Calculated properties

Experiment gives Al0.5Ga1.5O3 (alloy, monoclinic beta, C2/m) a band gap of 5.15 eV (film, XPS energy loss onset). Within GW (G0W0@PBEsol), Ga3AlO6 (space group R3) is found to have a computed energy gap of 4.93 eV.